Calculated properties

- face-centered cubic Ag: PET-OMAD-S (machine-learned potential) modulus of rigidity (Hill average) 40.28 GPa, Young's modulus E in the Hill approximation 108.0 GPa, elastic stiffness c11 147.9 GPa, elastic stiffness c12 94.98 GPa, elastic stiffness c44 53.41 GPa [experiment: shear modulus 29 GPa (fcc), Young's modulus 83 GPa (fcc), C11 122 GPa (fcc), C12 92 GPa (fcc), C44 45.4 GPa (fcc, single crystal, 298 K, adiabatic)]
- rhombohedral SbInNi₂O₆ (space group R3), biaxial ε∥ = +1%, (0001) plane: HSE03 theoretical bandgap energy 2.3 eV
- Ge3C (space group P-6m2): DFT (PBEsol) bulk modulus K 89 GPa
- rhombohedral NaLiTiMoO₆ (space group R3): DFT (PBEsol) cell parameter a 5.266 angstrom, c-axis lattice parameter 13.47 angstrom, mass density 4.153 g/cm3, nearest-neighbor distance averaged over all atoms 1.894 angstrom
- rhombohedral Cd₂NF (space group R-3m), uniaxially strained by +0.5% along [0001]: RPBE cell volume per atom 16 A^3/atom
- CdGeI₆, nanosheet, biaxial in-plane strain ε = +1.6%: DFT (PBEsol) E_vac − E_VBM 6.1 eV
- cubic perovskite PbSnO₃: DFT (PBE) theoretical lowest direct band-gap energy E_dir 2.560 eV [experiment: PbSnO3 (Fd-3m): band gap 2.8 eV (powder, UV-vis diffuse reflectance)]
- ZnSnO2 (space group P4/nmm): PBE+D3(BJ) hole effective mass (harmonic mean over directions) 0.655 m0
- fluorite-type CoSi₂ (space group Fm-3m): SCAN cell volume per atom 12 A^3/atom [experiment: volume 12.87 Å³/atom (diffraction)]
- rhombohedral Mo₃Cr₃Si₂ (space group R32), uniaxially strained by +3% along [0001]: DFT (PBE) average DOS within approximately ±0.2 eV of the Fermi level 0.668 states/eV per atom, E_strain 11.14 meV atom⁻¹, uniaxial stress σ (positive in tension) 8.868 GPa
- rhombohedral YSc₂In₂N₅ (space group R3m), under biaxial strain of +3% in the (0001) plane, other dimensions fixed: DFT (PBE) nearest-neighbor distance averaged over all atoms 2.360 angstrom, shortest Sc–neighbor distance in the first coordination shell 2.314 angstrom, largest Sc–ligand distance in the first coordination shell 2.382 angstrom
- monoclinic Rb₆ClBr₅ (space group C2/m), biaxial ε∥ = -1%, (100) plane: r²SCAN+D4 theoretical bandgap energy 4.9 eV